{"formula": "LiCuTi2O3", "sg": "P4/mmm", "xc": "r²SCAN", "average volume per atom [Å³/atom]": 9.7}
{"formula": "Cs2O", "sg": "Fm-3m", "measured": "Cs2O (R-3m): volume = 33.10 Å³/atom (diffraction)", "xc": "r²SCAN", "average volume per atom [Å³/atom]": 30.9}
{"formula": "NaCuHfSe3", "sg": "Cmcm", "measured": "NaCuHfSe3 (Pnma): volume = 22.00 Å³/atom (diffraction)", "xc": "HSE06", "average volume per atom [Å³/atom]": 22.1}
{"formula": "CaAl2O(BO3)2", "sg": "R32", "xc": "r2SCAN+rVV10", "average volume per atom [Å³/atom]": 13.0}
{"formula": "Pd2InSb", "sg": "Fm-3m", "xc": "r²SCAN", "average volume per atom [Å³/atom]": 18.5}
{"formula": "Li8Ca3MgF16", "sg": "P4mm", "xc": "r²SCAN", "average volume per atom [Å³/atom]": 10.2}
{"formula": "Cu4TiTe4", "sg": "P-43m", "xc": "r2SCAN+rVV10", "average volume per atom [Å³/atom]": 23.4}
{"formula": "Sn3TaS8", "sg": "P-3m1", "xc": "PBEsol", "average volume per atom [Å³/atom]": 22.9}